DFT results

r2SCAN+rVV10 run on Th3ON2Te3 (P-4m2) finished: mass per unit volume = 8.70 g/cm³, E_hull (compound itself excluded from the hull) = 44 meV atom⁻¹, cohesive energy per atom = 6.47 eV atom⁻¹
rev-vdW-DF2 run on CdInS2Cl (P3m1) finished: magnetic moment per atom = 0.0 μ_B/atom
r2SCAN run on ordered W0.25Mo0.75Si2 (P4/mmm) finished: magnetic moment per atom = 0.0 μ_B/atom
r2SCAN run on RbDyO2 (R-3m) finished: formation energy = -3.0 eV atom⁻¹
r2SCAN+rVV10 run on Ca3Al2Ir2O12 (P1) finished: volume per atom = 11 A^3/atom
PBE run on Nb5B12 (P6/mmm) finished: K_0 = 265 GPa
r2SCAN run on K2MnCrO4 (I-4) finished: mass per unit volume = 3.30 g/cm³, E_hull (compound itself excluded from the hull) = 72 meV atom⁻¹, cohesive energy per atom = 4.47 eV atom⁻¹
LAK run on chalcopyrite MgSiP2 finished: magnetic moment per atom = 0.0 μ_B/atom
r2SCAN run on Ba2LaInO5 (Ima2) finished: magnetic moment per atom = 0.0 μ_B/atom
LDA run on SrRhH7 (C2) finished: formation energy = -0.5 eV atom⁻¹
r2SCAN+rVV10 run on Li2FeS2 (P3m1) (remark: the magnetic order is undecided) finished: magnetic moment per atom = 0.0 μ_B/atom
r2SCAN run on KThTa2N5 (P4/mmm) finished: magnetic moment per atom = 0.0 μ_B/atom
r2SCAN run on Li5TiN3 (Imm2) finished: volume per atom = 9 A^3/atom
r2SCAN run on NaV3Se6 (Cm) finished: computed bandgap energy = 0.0 eV
r2SCAN run on NbVP (Pnma) finished: magnetic moment per atom = 0.0 μ_B/atom
r2SCAN+rVV10 run on thortveitite-type Mn2P2O7 (C2/m) finished: current spin polarization P (maximized over direction) = 0.0 %, maximum altermagnetic splitting ΔE_max = 0.00 eV, mean altermagnetic band splitting = 0.000 eV
r2SCAN run on Ni2(BO3)(CO3) (P2/c) finished: magnetic moment per atom = 0.3 μ_B/atom
r2SCAN run on Ti3Ta2Ge3 (P6_3/mcm) finished: volume per atom = 17 A^3/atom
r2SCAN run on L21 Co2FeGa finished: formation energy = -0.3 eV atom⁻¹; vs experiment: formation enthalpy = -103.2 kJ/mol, or -0.2674 eV/atom (powder, 298 K, high-temperature direct synthesis calorimetry)
r2SCAN+rVV10 run on Sr3Al2C12 (P-6m2) finished: mass per unit volume = 3.27 g/cm³, E_hull (compound itself excluded from the hull) = -5 meV atom⁻¹, cohesive energy per atom = 6.37 eV atom⁻¹, N(E_F) = 0.22 per eV per atom
PBE0 run on Ba2NiPoO6 (Fm-3m) finished: maximum atomic magnetic moment μ_max = 1.70 μB, saturation magnetization = 0.00 T, energy by which FM order is favored over the best competing order = -57 meV per magnetic atom
PBE run on Sr2SiS4 (P2_1) finished: formation energy = -1.6 eV atom⁻¹
an optimally tuned hybrid run on dolomite CaMg(CO3)2 finished: computed bandgap energy = 9.4 eV
r2SCAN+U run on Ni2TeO6 (P312) finished: maximum atomic magnetic moment μ_max = 1.67 μB, saturation magnetization = 0.00 T, energy by which FM order is favored over the best competing order = -4 meV per magnetic atom
r2SCAN run on La3Cu4Pb4 (Immm) finished: mass per unit volume = 9.45 g/cm³, E_hull (compound itself excluded from the hull) = 51 meV atom⁻¹, cohesive energy per atom = 3.95 eV atom⁻¹, N(E_F) = 0.27 per eV per atom
HSE06 run on ordered K0.5Na0.5AgO2 (Pmmn) finished: computed bandgap energy = 2.4 eV
r2SCAN run on Ir2HfAl (I4/mmm) finished: formation energy = -1.1 eV atom⁻¹
r2SCAN+U run on BaFeO3 (P-3m1) finished: mass per unit volume = 6.25 g/cm³, E_hull (compound itself excluded from the hull) = 17 meV atom⁻¹, N(E_F) = 0.09 per eV per atom; vs experiment: BaFeO3 (perovskite type): density = 6.303 g/cm³ (X-ray cell volume)
r2SCAN+rVV10 run on KYBe4N4 (P4/mcc) finished: mass per unit volume = 3.39 g/cm³, E_hull (compound itself excluded from the hull) = 102 meV atom⁻¹, cohesive energy per atom = 5.16 eV atom⁻¹
HSE06 run on Li(NH3)Br (Pmn21) finished: computed bandgap energy = 5.8 eV
r2SCAN+rVV10 run on Ag2PbCdS4 (Pc) finished: mass per unit volume = 5.52 g/cm³, E_hull (compound itself excluded from the hull) = 112 meV atom⁻¹, cohesive energy per atom = 3.19 eV atom⁻¹
r2SCAN+U run on NaMnWBr6 (P312) finished: maximum atomic magnetic moment μ_max = 4.58 μB, saturation magnetization = 0.00 T, energy by which FM order is favored over the best competing order = -1 meV per magnetic atom